SiO2 (Ibam) was studied in DFT (PBEsol), where its lowest optical phonon at the zone centre (negative if imaginary) equals -41.21 cm⁻¹, its mean electronic relative permittivity equals 2.423 and its long-wavelength refractive index (mean over directions) equals 1.556. Experiment gives SiO2 (amorphous) an electronic permittivity of 2.13. Experiment gives SiO2 (quartz, P3121) a refractive index of 1.54 (at 633 nm).

Hg₄CdS₅ (I4̄m2, no. 119) was studied in DFT (PBEsol), where its shear modulus (Hill average) equals 15.96 GPa, its Young's modulus (Hill average) equals 44.00 GPa, its elastic constant C11 equals 88.42 GPa, its elastic constant C12 equals 39.00 GPa, its elastic constant C13 equals 54.50 GPa and its elastic constant C33 equals 70.39 GPa.

Within DFT (r2SCAN), HgCrF₆ (R3̄, no. 148) is found to have a volume of 13.5 Å³/atom. Experimentally, it has a volume of 13.54 Å³/atom (diffraction).

Within DD-r2SCANH, CsHI₂ (C2/c, no. 15) is found to have a computed band gap of 6.36 eV.